{"formula": "Ge7 Pb1", "sg": "P-4m2", "xc": "optB86b-vdW", "average volume per atom [Å3/atom]": 26.1}
{"formula": "Cd1 Mg2 Te4 Zn1", "sg": "Cm", "xc": "SCAN", "computed smallest direct gap [eV]": 1.775}
{"formula": "Al1 Cu1 Ta1", "sg": "P4/nmm", "xc": "DFT (PBEsol)", "C33 [GPa]": 248.8, "C44 [GPa]": 52.03, "Drude plasma energy ħω_p averaged over directions [eV]": 4.589, "in-plane Drude plasma frequency [eV]": 5.163, "free-carrier plasma energy in the c direction [eV]": 3.138, "direction-averaged ρλ [10⁻¹⁶ Ω m²]": 11.71}
{"formula": "Cs1 F6 Li1 Zr1", "sg": "P312", "xc": "hybrid DFT (HSE06)", "average volume per atom [Å3/atom]": 19.1}
{"formula": "Cl1 K2 O6 Sc1", "sg": "Fm-3m", "xc": "DFT (PBEsol)", "heat of formation [eV atom⁻¹]": -1.09}
{"formula": "Ga1 In1 O4 Zn1", "sg": "R3m", "xc": "GW (G0W0 from r2SCAN)", "computed band gap Eg [eV]": 3.09, "lab value": "Ga1 In1 O4 Zn1 (R-3m): band gap 3.27 eV (powder, optical gap)"}
{"formula": "Br6 In1 Pb1 Sc1", "sg": "P312", "xc": "DFT (r2SCAN)", "hole effective mass mh* harmonically averaged over directions [m_0]": 1.549}
{"formula": "Al1 Ba1 Ga1 Se4", "sg": "P4/nbm", "case": "(001) in-plane biaxial strain of -1.5%", "xc": "rVV10", "lowest ω_opt(Γ) (< 0 if imaginary) [cm^-1]": 28.55}
{"formula": "orthorhombic WP2", "xc": "HSEsol+SOC", "average volume per atom [Å3/atom]": 14.3, "lab value": "volume 14.64 Å³/atom (diffraction)"}
{"formula": "Mo3 Ti1", "sg": "Immm", "xc": "DFT (r2SCAN)", "remark": "without LO-TO splitting", "maximum zone-center phonon frequency (no LO-TO splitting) [cm^-1]": 302}
{"formula": "O2 Si1", "sg": "C2", "xc": "non-SCC DFTB (tight binding)", "remark": "without LO-TO splitting", "maximum zone-center phonon frequency (no LO-TO splitting) [cm^-1]": 1187, "lab value": "O2 Si1 (rutile (stishovite), P42/mnm): highest zone-centre phonon 967 cm⁻¹ (Raman scattering)"}
{"formula": "CaLa2ZrO6", "sg": "R3", "xc": "DFT (PBEsol)", "static dielectric constant κ": 20.8}